DFT results

monoclinic Hf2ZrS6 [C2/m, no. 12], 2D slab, 2-layer
functional: DFT (r2SCAN)
calculated direct band gap: 1.524 eV

alpha-PbF2 [Pnma], (010) surface, 5.8 Å film
functional: LAK
calculated direct band gap: 4.847 eV
experiment: bulk PbF2 (CaF2 type, Fm-3m): band gap 5.0 eV (approximate)

monoclinic Bi2Sb2Se3Te3 [Cm, no. 8], 2D slab, 2-layer
functional: HSE06@PBE
calculated direct band gap: 0.674 eV

(11-20) rhombohedral ordered AlP0.2As0.8 surface [R3m, no. 160], slab thickness = 8.0 Å
functional: HSE03
calculated direct band gap: 1.970 eV

(1 0 0) orthorhombic ordered Ga0.5Al0.5N surface [Pmn2_1, no. 31], slab thickness = 4.8 Å
functional: HSE06@PBE
calculated direct band gap: 2.736 eV

BeZnS2 [R3m], (11-20) surface, 3.6 Å film
functional: DFT (PBE)
calculated direct band gap: 4.044 eV

rutile SnO2 [P42/mnm]
functional: HSE06@PBE
calculated direct band gap: 2.827 eV
experiment: band gap 3.6 eV (bulk)

KMgAs [P63mc], (11-20) surface, 6.7 Å film
functional: HSE06@PBE
calculated direct band gap: 1.346 eV

(11-20) trigonal Cu2InScO4 surface [P-3m1, no. 164], slab thickness = 8.1 Å
functional: hybrid DFT (HSE06)
calculated direct band gap: 1.760 eV

rhombohedral Sb2SeTe2 [R-3m, no. 166]
functional: hybrid DFT (HSE06)
calculated direct band gap: 0.429 eV
experiment: Sb2SeTe2 (alloy, R-3m): band gap 0.24 eV (300 K, infrared transmission)

hexagonal As2Si3O9 [P6_3/m, no. 176], 2D slab, 2-layer
functional: PBE+D3(BJ)
calculated direct band gap: 5.188 eV

CdHgZn2S4 [P3m1], (11-20) surface, 3.9 Å film
functional: HSE06@PBE
calculated direct band gap: 3.455 eV

(11-20) trigonal ordered Ga0.5Al0.5As surface [P3m1, no. 156], slab thickness = 4.0 Å
functional: DFT (PBEsol)
calculated direct band gap: 1.877 eV

(0001) α-Ga2O3 surface [R-3c, no. 167], slab thickness = 6.7 Å
functional: SCAN
calculated direct band gap: 3.655 eV
experiment: bulk Ga2O3 (α (corundum), R-3c): smallest direct gap 5.3 eV

orthorhombic KNa2AuO2 [Pnnm, no. 58]
functional: PBE+D3
calculated direct band gap: 2.041 eV

(11-20) rhombohedral NbSi3C4 surface [R3m, no. 160], slab thickness = 6.3 Å
functional: DFT (PBEsol)
calculated direct band gap: 0.255 eV

cotunnite (PbCl2) [Pnma, no. 62], (0 1 0) facet, slab thickness = 6.7 Å
functional: HSE06@PBE
calculated direct band gap: 3.726 eV
experiment: bulk PbCl2 (orthorhombic, Pnma): band gap 4.88 eV (298 K)

InSc2BN4 [Cm], (010) surface, 8.6 Å film
functional: DFT (PBEsol)
remark: doubtful: the cells may differ in a second way, such as a distortion that only some of them made, so their differences needn't come from the stated change
calculated direct band gap: 1.530 eV

orthorhombic CsPbBr3 [Pnma], (010) surface, 6.8 Å film
functional: DFT (PBEsol)
calculated direct band gap: 3.431 eV

Al4P3As [R3m], (11-20) surface, 7.9 Å film
functional: DFT (PBE)
calculated direct band gap: 1.532 eV

(11-20) TlInS2-II surface [R-3m, no. 166], slab thickness = 7.7 Å
functional: DFT (LDA)
calculated direct band gap: 0.828 eV
experiment: bulk TlInS2 (layered, C2/c): smallest direct gap 2.58 eV (10 K, absorption and reflection spectroscopy)

(11-20) wurtzite CuCl surface [P6_3mc, no. 186], slab thickness = 7.7 Å
functional: PBE+D3(BJ)
calculated direct band gap: 1.303 eV
experiment: bulk CuCl (zincblende, F-43m): band gap 3.43 eV (4.2 K, direct)

(0 1 0) triclinic GaAl4AsSb4 surface [P1, no. 1], slab thickness = 8.7 Å
functional: DFT (PBE)
calculated direct band gap: 0.855 eV

(1 1 0) rock-salt BaSe surface, slab thickness = 6.9 Å
functional: DFT (PBE)
calculated direct band gap: 1.032 eV
experiment: bulk BaSe (NaCl type, Fm-3m): smallest direct gap 3.66 eV (single crystal, 2 K, direct gap at X point)

CuPt-ordered InGaP2 [R3m], (11-20) surface, 4.1 Å film
functional: HSE06@PBE
calculated direct band gap: 2.747 eV
experiment: bulk Ga0.5In0.5P (CuPt-ordered, R3m): band gap 1.85 eV (298 K, ordered alloy, smallest gap observed)

NaLiGa2Te4 [I-4], (100) surface, 13.5 Å film
functional: DFT (r2SCAN)
calculated direct band gap: 1.851 eV

(1 0 1) tetragonal TlGaTe2 surface [I4/mcm, no. 140], slab thickness = 7.9 Å
functional: HSE06@PBE
calculated direct band gap: 1.637 eV

alpha-quartz GeO2 [P3121], (0001) surface, 7.6 Å film
functional: HSE06@PBE
calculated direct band gap: 4.595 eV
experiment: bulk GeO2 (hexagonal, quartz type, P3121): band gap 6.6 eV

Cd2SeTe [P3m1]
functional: DFT (r2SCAN)
calculated direct band gap: 0.654 eV

tetragonal Cd2ZnS2Se [I-4m2, no. 119]
functional: DFT (r2SCAN)
calculated direct band gap: 1.492 eV

(11-20) rhombohedral ordered Si0.5Ge0.5 surface [R-3m, no. 166], 3.9-Å-thick slab passivated with hydrogen
functional: DFT (PBEsol)
calculated direct band gap: 2.049 eV

monoclinic ordered Sn0.25Ge0.75Se [P2_1/m, no. 11], 2D slab, 2-layer
functional: hybrid DFT (HSE06)
calculated direct band gap: 1.610 eV